Simulation summary

| Compound | Symmetry | Case | Functional | Remark | Calculated bandgap [eV] | lab value |
|---|---|---|---|---|---|---|
| Sn6LaCa | #225 | - | r2SCAN | - | 0.00 | - |
| MnPaCSb | #129 | - | HSE06 | - | 0.71 | - |
| MgTe | #58 | - | r2SCAN+rVV10 | - | 3.01 | MgTe (phase not stated): band gap 3.49 eV |
| BiScSe3 | R3m | - | HSE06 | - | 1.51 | - |
| Ir8Si5 | #221 | - | r2SCAN | - | 0.00 | - |
| HfTe5 | #63 | - | r2SCAN | - | 0.00 | band gap 0.02 eV (single crystal, Arrhenius fit of resistance) |
| TaHfN | #129 | - | PBEsol | - | 0.00 | - |
| Tl2GaTi(AsO4)3 | P213 | - | HSE06 | - | 4.25 | - |
| scheelite VLuO4 | - | - | HSE06 | - | 4.18 | VLuO4 (I41/amd): band gap 3.79 eV (normal-incidence reflectance maximum) |
| Au3RbS2 | #164 | - | r2SCAN | - | 2.12 | - |
| GaScO3 | #185 | - | HSE06 | - | 4.99 | - |
| Fe2Li2KRb3F12 | #129 | - | r2SCAN | - | 2.67 | - |
| Sn3AuOs8Ta9Sb6 | #157 | - | HSE06 | - | 1.24 | - |
| BiSe | R-3m | - | HSE06+D3 | - | 0.00 | - |
| AlSiS3 | #162 | - | HSE06 | - | 3.11 | - |
| Sr2Te7O16 | #143 | - | HSE06 | - | 4.48 | - |
| Ti10O13N3 | #63 | - | r2SCAN | - | 0.00 | - |
| Hf4Na2Cs2Ge3O16 | #35 | - | r2SCANh | - | 4.95 | - |
| Cd15Nd4S21 | #157 | - | r2SCAN | 4f levels left out | 2.03 | - |
| SrTeO3 | P21/c | no spin | r2SCAN | - | 3.82 | - |
| NiBaP2O7 | #62 | - | HSE06 | - | 3.55 | - |
| CaHf5TiTaCo7Sb8 | R3m | - | HSE06 | - | 0.00 | - |
| Al2ZnGeN4 | #31 | - | DD-RSH-CAM with spin-orbit coupling | - | 5.12 | - |
| GaSeCl | #156 | - | HSE06+D3 | - | 3.36 | - |
| Sn4MgTe5 | #87 | - | HSE06 | - | 0.30 | - |
| Li2Nb2Rh2TlIn | P-4m2 | start: r²SCAN | GW (G0W0 from r2SCAN) | - | 0.90 | - |
| AuIr9Zr6Hf4Ge2Sb8 | #8 | - | r2SCAN+rVV10 | - | 1.66 | - |
| Cd5Hg3As4Br4 | #25 | - | r2SCAN+rVV10 | - | 1.44 | - |
| ZnSi2S | #160 | - | DD-RSH-CAM with spin-orbit coupling | - | 1.76 | - |
| hexagonal YAlO3 | P63/mmc | - | HSE06 | - | 5.35 | - |
| AlZn3Ir4 | #229 | - | r2SCAN | - | 0.00 | - |
| Al2GaF7 | #26 | - | DD-RSH-CAM with spin-orbit coupling | - | 2.34 | - |